## zinc-blende InP (F-43m), at 3 GPa
DFT (PBEsol) results
a-axis lattice constant: 5.800 Å
mass density: 4.964 g/cc
mean nearest-neighbor separation: 2.511 Å
d_min(In–first shell): 2.511 Å
d_max from In to its first coordination shell: 2.511 Å
volumetric change: -4.002 %
observed: InP (B3, F-43m) at ambient pressure: a = 5.847 Å; InP (cubic -43m, F-43m) at ambient pressure: density 4787 kg/m³

## KYTe2 (R-3m), on the lattice of KLaTe2
DFT (PBEsol) results
conduction-band effective mass: 0.57 m0

## Ti4CN3 (Pm-3m)
r2SCAN meta-GGA results
electron-phonon coupling parameter: 0.590
electron mean free path λ (300 K): 4.683 nm

## δ-TiH2 (Fm-3m), +1% biaxial strain in the (001) plane
AM05 results
electronic DOS in a window of about ±0.2 eV centered on the Fermi energy: 0.508 states/eV per atom
average Fermi velocity: 2.130 10⁵ m/s
directionally averaged bare plasma frequency: 2.995 eV
free-carrier plasma energy in the ab plane: 3.015 eV
intraband plasma frequency ωp (E ∥ c): 2.954 eV
direction-averaged ρλ: 12.82 10⁻¹⁶ Ω m²

## LiScS2 (R-3m), +1.5% uniaxial strain along [1-100]
DFT (PBEsol) results
polycrystalline longitudinal elastic wave velocity vl: 6.295 km/s
S-wave velocity of the polycrystalline material: 3.759 km/s
elastic Debye temperature θD: 478.0 K

## beta-Li3N
HSE06@PBE results
calculated band gap: 2.31 eV
observed: Li3N (P6/mmm): band gap 2.2 eV (300 K)

## hexagonal CdTe, at 6 GPa
DFT (PBEsol) results
atomic volume: 30.6 Å^3/atom
observed: CdTe (F-43m) at ambient pressure: volume 34.01 Å³/atom (diffraction)

## Li2CuSn (F-43m)
DFT (PBEsol) results
calculated band gap: 0.00 eV